{"formula": "orthorhombic HfZr3N4", "sg": "Imm2", "xc": "r2SCAN+SOC", "average DOS within approximately ±0.4 eV of the Fermi level [states/eV per atom]": 0.249}
{"formula": "scacchite (MnCl2)", "sg": "R-3m", "xc": "DFT (r2SCAN)", "remark": "not the ground state", "maximum atom-resolved spin moment [μ_B]": 4.428}
{"formula": "monoclinic LaYH2O4", "sg": "Pm", "xc": "DFT (PBEsol)", "lattice parameter a [Å]": 4.341, "unit cell dimension b [Å]": 3.742, "c-axis lattice parameter [Å]": 6.159}
{"formula": "CsCl-type CsI", "sg": "Pm-3m", "case": "(110) surface, 19.1 Å film", "xc": "PBE0@PBE", "calculated minimum vertical band gap [eV]": 5.197, "experimental value": "bulk CsI (Pm-3m): band gap = 6.4 eV"}
{"formula": "tetragonal LaPt2Si2", "sg": "P4/nmm", "case": "Ge on the Si site (4-fold site), 25% Ge", "xc": "DFT (PBEsol)", "average DOS within approximately ±0.4 eV of the Fermi level [states/eV per atom]": 0.510}
{"formula": "orthorhombic BaSrPt2Sb6 (110)", "sg": "Amm2", "case": "10.6 Å film", "xc": "DFT (PBE)", "remark": "doubtful", "average DOS within approximately ±0.2 eV of the Fermi level [states/eV per atom]": 0.464}
{"formula": "B19 TiPt", "sg": "Pmma", "case": "Ag substituting for Pt, 1 in 16", "xc": "DFT (PBE)", "ΔE_sub [eV]": 1.96}
{"formula": "orthorhombic LaZnPt4", "sg": "Cmmm", "xc": "SevenNet-l3i5 (machine-learned potential)", "GH [GPa]": 37.77, "isotropic Young's modulus in the Voigt–Reuss–Hill (VRH) scheme [GPa]": 104.4, "maximum phonon frequency at Γ (simulation cell) [cm^-1]": 224.8, "VRH Poisson's ratio": 0.382, "vL (polycrystal) [km/s]": 3.692, "S-wave velocity of the polycrystalline material [km/s]": 1.615}
{"formula": "triclinic Li2Sb2Se3S", "sg": "P1", "case": "neutral N in an interstitial position, 32-atom cell, from the pure elements", "xc": "RPBE", "remark": "doubtful: it includes the strain energy of another functional's geometry", "energy of formation [eV]": 2.49}
{"formula": "InAl3O6", "sg": "R-3", "xc": "DFT (PBE)", "calculated widest band gap in the vicinity of the Fermi level [eV]": 3.800, "calculated ε(lowest unoccupied) − ε(highest occupied) [eV]": 3.800}
{"formula": "CsCl-type FeRh (110)", "case": "12.6 Å film", "xc": "WC", "magnetic moment per atom [μB per atom]": 2.10}
{"formula": "TlSe-type TlInTe2", "xc": "DFT (PBE)", "density [g/cm3]": 6.949, "average nearest-neighbor distance [Å]": 3.051, "lattice parameter a [Å]": 8.679, "c-axis lattice parameter [Å]": 7.289, "mean separation ⟨d⟩ between indium and its 4 closest neighbors [Å]": 2.853, "experimental value": "a = 8.478, c = 7.186 Å (diffraction)"}
{"formula": "Mg2TiSnO6", "sg": "R3", "xc": "MACE-MPA-0+D3(BJ) (machine-learned potential)", "compression modulus [GPa]": 159}
{"formula": "rhombohedral BaNi2Bi2O8", "sg": "R-3", "xc": "MACE-MPA-0 (machine-learned potential)", "remark": "doubtful: it relaxed to a cell whose proportions differ from the given one's by over 8%", "volume [Å^3/atom]": 16.0}
{"formula": "orthorhombic TaNbAsP (010)", "sg": "Imm2", "case": "6.8 Å film", "xc": "DFT (r2SCAN)", "average DOS within approximately ±0.2 eV of the Fermi level [states/eV per atom]": 0.461}
{"formula": "orthorhombic HfTi3N2 (010)", "sg": "Amm2", "case": "3.5 Å film", "xc": "DFT (PBEsol)", "average nearest-neighbor distance [Å]": 2.038, "slab thickness between the outermost nuclei [Å]": 2.560, "shortest interatomic distance d_min [Å]": 1.997}
{"formula": "MoO3-II", "sg": "P21/m", "case": "ultrathin sheet, 1 layer", "xc": "r2SCAN+rVV10", "valence band maximum below the vacuum level [eV]": 8.85, "experimental value": "MoO3 (Pnma): ionisation energy = 9.5 eV"}
{"formula": "tetragonal NaAlSi (100)", "sg": "P4/nmm", "case": "8.1 Å film", "xc": "RPBE+D3", "E_vac − E_CBM [eV]": 3.15}
{"formula": "rhombohedral Mg2SiGeO6", "sg": "R3", "xc": "DFT (PBEsol)", "orientationally averaged effective hole mass (harmonic average) [mₑ]": 2.120}
{"formula": "Pb2BiSb3O6S6", "sg": "P1", "xc": "DFT (PBEsol)", "remark": "doubtful", "orientationally averaged effective hole mass (harmonic average) [mₑ]": 1.145}
{"formula": "BiI3", "case": "ultrathin sheet", "xc": "DFT (PBEsol)", "valence band maximum below the vacuum level [eV]": 6.49}
{"formula": "cubic NiAs2 (111)", "sg": "Fm-3m", "case": "6.7 Å film", "xc": "PW91", "remark": "doubtful", "average DOS within approximately ±0.2 eV of the Fermi level [states/eV per atom]": 0.313}
{"formula": "hexagonal CoCu (11-20)", "sg": "P-6m2", "case": "7.4 Å film", "xc": "DFT (PBEsol)", "E_vac − EF [eV]": 4.53}
{"formula": "monoclinic TiPdSi2", "sg": "P21/m", "xc": "r2SCAN+rVV10", "remark": "doubtful: it includes the strain energy of another functional's geometry", "heat of formation [eV atom⁻¹]": -0.50}